Computed values

Compound  Symmetry  Method  Atomic volume [Å³/atom]  experimental value
tetragonal Y4Cu4O4Se3S  I4mm, #107  hybrid DFT (HSE06)  16.2  -
orthorhombic Hf2ZrAlN  Cmc21, #36  MS-PBEl  16.9  -
orthorhombic Bi2WO6  Aea2, #41  DFT (r2SCAN)  14.0  Bi2WO6 (Pca21): volume = 13.55 Å³/atom (diffraction)
tetragonal YRh2B2C  I4/mmm, #139  SevenNet-l3i5 (machine-learned potential)  12.5  -
triclinic Au4In4Te3Se5  P1, #1  DFT (r2SCAN)  31.2  -
wurtzite GaP  P63mc  PET-OMAD-S+D3(BJ) (machine-learned potential)  19.5  GaP (F-43m): volume = 20.24 Å³/atom (diffraction)
rhombohedral UO2F2  R-3m, #166  rVV10+SOC  15.6  volume = 16.03 Å³/atom (diffraction)
orthorhombic RbAlS2  Ama2, #40  DFT (PBEsol)  31.0  -
Sb2SnTe4Se  P1  HSE06+D3  37.4  -
monoclinic Pd3Au2AgSn6  C2/m, #12  DFT (r2SCAN)  21.4  -
CuInS2  Pna21  DFT (r2SCAN)  21.2  CuInS2 (I-42d): volume = 21.20 Å³/atom (diffraction)
monoclinic RbKAgAs  P21/m, #11  DFT (PBEsol)  30.5  -